Simulation summary

When ZrAlNi6 (P4/mmm) is calculated with r2SCAN, the average DOS within approximately ±0.2 eV of the Fermi level is 0.789 states/eV per atom, the G_Hill is 82.65 GPa, the E_Hill is 217.1 GPa, the elastic stiffness coefficient c11 is 330.4 GPa, the elastic stiffness coefficient c12 is 91.28 GPa and the elastic stiffness coefficient c13 is 158.9 GPa.

Experimentally, unstrained NbAs2 (C2/m) has a band gap of 0 eV (a metal, no gap). When NbAs2 (C2/m) (under biaxial strain of +2.4% in the (001) plane, other dimensions fixed) is calculated with SCAN, the calculated bandgap is 0.00 eV.

When CoMnVS4 (Cm) (uud state) is calculated with AM05 (remark: doubtful: it includes the strain energy of another functional's geometry), the energy relative to the solution from a ferromagnetic initial guess is 42.74 meV per Mn atom.

When BaEuAg2Cu2Ge4 (C222) (-1% [001] uniaxial strain) is calculated with r2SCAN, the calculated bandgap is 0.00 eV.

When Fe5Co2Ni (R3m) ((0001) plane strained biaxially by +1.2%) is calculated with PBEsol, the net magnetization is 2.12 μ_B/atom.

When Ba2FePbO6 (Fm-3m) (under an applied pressure of 3 GPa) is calculated with LDA+U+SOC (remark: not the ground state), the net magnetization is 0.40 μ_B/atom.

When CaTiF6 (R-3) is calculated with HSE06, the calculated minimum direct band gap is 7.125 eV and the median photon energy of the optical transitions is 12.11 eV.

We ran r2SCAN on Nb2MoO8 (C2/m) and found that its cell volume per atom is 13.8 Å3/atom.

We ran PBEsol on Cd4SSe2Te (I-42m) and found that its calculated minimum direct band gap is 0.557 eV.

We ran HSE06 on Al5BNP3As2 (Pm) and found that its calculated minimum direct band gap is 0.641 eV and its hole effective mass (harmonic mean over directions) is 0.381 mₑ.

When W2MoSe4Te2 (P3m1) is calculated with LDA, the hole effective mass (harmonic mean over directions) is 0.677 mₑ.

We ran HSE06 on TaNb6WC4 (P3m1) (+1% biaxial strain in the (0001) plane) and found that its average DOS within approximately ±0.4 eV of the Fermi level is 0.292 states/eV per atom, its E(ε) − E(0) is 4.598 meV per atom and its mean in-plane normal stress in the tension-positive convention is 5.325 GPa.

When C6H12N2O4Sn (C2/c) is calculated with HISS+SOC, the calculated bandgap is 5.70 eV.

We ran MACE-MPA-0 (machine-learned potential) on scheelite ErAsO4 and found that its G_Hill is 63.04 GPa, its E_Hill is 165.1 GPa, its elastic stiffness coefficient c11 is 255.8 GPa, its elastic stiffness coefficient c12 is 118.4 GPa, its elastic stiffness coefficient c13 is 94.81 GPa and its elastic stiffness coefficient c33 is 192.7 GPa.

We ran WC on monoclinic BaBiO3 (C2/m) (under uniaxial strain of +3% in the [001] direction, other dimensions fixed) and found that its calculated bandgap is 0.00 eV.

When NaBi2S3F (P21/m) is calculated with PET-MAD-S 1.6 (machine-learned potential), the lowest optical-branch frequency at the BZ center (negative for an imaginary mode) is 13.32 cm-1.

When Ru4Ni5 (I4/mmm) (at the lattice parameters of Ru4Ir5) is calculated with PBEsol, the bulk modulus B_0 is 105 GPa.

We ran HSE06 on CoPt2Zn (P4mm) (on the lattice of CoNi2Zn) and found that its calculated bandgap is 0.00 eV.

We ran AK13 on Cu2CdGeS2Te2 (Fmm2) and found that its calculated bandgap is 0.61 eV.

We ran r2SCAN+D3(BJ) on CaYLi2Sn2 (P-3m1) and found that its cell volume per atom is 23.8 Å3/atom.

We ran PET-OMat-S (machine-learned potential) on Zr5In2Ge (I4/mmm) and found that its cell volume per atom is 21.4 Å3/atom.

When CaCdCu4O6 (Pmm2) ((001) plane strained biaxially by +0.5%) is calculated with r2SCAN, the cell volume per atom is 12.1 Å3/atom.

When Fe2RuNi2Cu (C2) (spins up-up-down) is calculated with PBEsol, the net magnetization is 0.26 μ_B/atom.

When HgAl2O4 (P-42m) is calculated with HSE06, the calculated bandgap is 3.06 eV.